DFT results

Formula  Symmetry  System  Method  Remark  Result  measured
Mn₂Ge  P6₃/mmc  -3% uniaxial strain along [0001]  DFT-PBEsol  -  density of states within about 0.2 eV of the Fermi energy 1.007 states/eV per atom; spin polarisation in the vicinity of the Fermi level -11.80 %; largest local magnetic moment (spin contribution) 1.930 Bohr magnetons; strain energy 12.58 meV atom⁻¹; uniaxial stress σ (positive in tension) -10.40 GPa  -
Cu₇Co  I4/mmm  -  PET-OMat-S (machine-learned potential)  -  bulk modulus K 147 GPa  -
2H-YCuO2  P63/mmc  -  DFT (LDA)  doubtful: it includes the strain energy of another functional's geometry  formation energy per atom -2.61 eV per atom  -
VS  I4₁md  on the lattice of NbS  PBEsol+DMFT  -  calculated band gap 0.00 eV  -
Hg₇S₂Te₅  R3m  -  hybrid DFT (HSE06)  -  calculated band gap 0.00 eV  -
Ga₂Se₂Te  I4₁md  -1% biaxial strain in the (100) plane  DFT (r2SCAN)  -  mh* (harmonic average over directions) 0.473 m_e; strain energy 1.266 meV atom⁻¹; avg. in-plane stress (+ = tension) -0.610 GPa  -
wurtz-stannite AgCd₂GaS₄  -  -3% biaxial strain in the (001) plane  DFT (r2SCAN)  -  largest S–ligand distance in the first coordination shell 2.553 Å; lattice strain perpendicular to the (001) planes 2.729 %  -
Ag₂SbGaTe₄  Ama2  -  hybrid DFT (HSE06)  -  calculated band gap 0.19 eV  -
Cd₃PbSeTe₃  P3m1  -  hybrid DFT (HSE06)  -  formation energy per atom -0.52 eV per atom  -
Pd2Co8Ni  C2/m  -  DFT (r2SCAN)  -  magnetization M 1.49 μ_B/atom  -
Cu2InAlO4  P2/m  +1% biaxial strain in the (100) plane  GW (G₀W₀@PBEsol)  -  calculated minimum direct energy gap 2.288 eV  -
CrFe₄Rh  F-43m  +0.75% biaxial strain in the (001) plane  DFT (r2SCAN)  doubtful  volume 13.1 Å³/atom  -
Pt  Fm-3m  -1.2% uniaxial strain along [001]  EAM (force field)  -  strain energy 0.284 meV atom⁻¹; uniaxial stress σ (positive in tension) -0.484 GPa  -
Ti₄NbCo₅  P4/mmm  at 16 GPa  rMS-RPBEl  -  spin polarisation in the vicinity of the Fermi level 30.04 %  -
Au₃InBi  P3m1  +3% biaxial strain in the (0001) plane, other dimensions held  OFR2  doubtful  strain energy 21.14 meV atom⁻¹  -
CO₂ phase III  -  at 2 GPa  r²SCAN+D3(BJ)  without LO-TO splitting  highest-frequency Γ mode without LO–TO splitting 2401 cm-1  CO2 (alpha-CO2 (cubic), Pa-3): highest zone-centre phonon 2344 cm⁻¹ (film, 65 K, infrared transmission spectroscopy)
ZnPd₂In  Fm-3m  -  hybrid DFT (HSE06)  -  formation energy per atom -0.71 eV per atom  -
BaAu₃Si  P4/nmm  -  hybrid DFT (HSE06)  -  volume 22.9 Å³/atom  -
CoGe₂  Cmce  +3% biaxial strain in the (100) plane  DFT (r2SCAN)  -  largest Co–ligand distance in the first coordination shell 2.505 Å; lattice strain perpendicular to the (100) planes -2.132 %  -
Ba₂PdAu₃Ga₄  P-4m2  -  hybrid DFT (HSE06)  -  density of states within about 0.2 eV of the Fermi energy 0.441 states/eV per atom  -
CuAl2-type FeGe₂  -  -  DFT (r2SCAN)  -  density of states within about 0.2 eV of the Fermi energy 0.401 states/eV per atom; spin polarisation in the vicinity of the Fermi level -8.19 %; largest local magnetic moment (spin contribution) 1.965 Bohr magnetons  ordered moment 1.2 μB (tetragonal Al2Cu type, for Fe)
Ca₃SiN₃  R-3  -  hybrid DFT (HSE06)  -  volume 15.4 Å³/atom  -
AgScInAl  Pmmm  -  DFT (r2SCAN)  -  density of states within about 0.2 eV of the Fermi energy 0.489 states/eV per atom; average Fermi velocity 6.561 10⁵ m/s  -
CsKZnPb  Ama2  -  B1WC  -  calculated minimum direct energy gap 1.157 eV  -
Zr4WC4  I4/m  -  PET-OMat-S (machine-learned potential)  -  bulk modulus K 192 GPa  -
InAlS₂Se  Cmc2₁  -1.5% biaxial strain in the (010) plane  rev-vdW-DF2  -  electron effective mass m* 0.22 m_e  -
AuCuO₂  R-3m  -  DFT-PBEsol  -  volume 14.0 Å³/atom  -
In3VO4  Imm2  -  PET-OMAD-S (machine-learned potential)  without LO-TO splitting  highest-frequency Γ mode without LO–TO splitting 797 cm-1  -
CrPd₁₂  Im-3  -  optB86b-vdW  not the ground state  calculated band gap 0.00 eV  -
CdTiSO₆  P-31c  -  DD-RSH-CAM  -  calculated band gap 5.12 eV  -
C₃S₈  P-1  at 6 GPa  HSE06+D3(BJ)  -  calculated minimum direct energy gap 2.178 eV  -
Ca2AlGaSn2H2  P3m1  -  DFT (r2SCAN)  -  ρ_calc 4.219 g/cc; average nearest-neighbour interatomic distance 2.149 Å; unit-cell edge length a 4.381 Å; lattice constant c 19.71 Å; average Ca-site bond length (3 nearest neighbors) 2.546 Å  -